DFT results

Crystal; Space group; Case; Theory; Result; experiment
SrZn2Sb2; P-3m1; -; DFT-PBEsol; volume 26.4 Å³/atom; volume = 27.06 Å³/atom (diffraction)
Ta2TiCN2; No. 187; -; DFT-PBEsol; ρ(300 K) 32.5 μΩ cm; -
AlSb (aluminium antimonide); -; under uniaxial strain of +1.5% in the [001] direction; DFT-HSE06; theoretical bandgap 1.76 eV; unstrained AlSb (sphalerite, F-43m): band gap = 1.58 eV (300 K, indirect)
c-boron nitride; -; (111)-plane biaxial strain: -2%; HSE06@PBE; theoretical bandgap 5.83 eV; unstrained BN (zincblende, F-43m): band gap = 6.4 eV (300 K)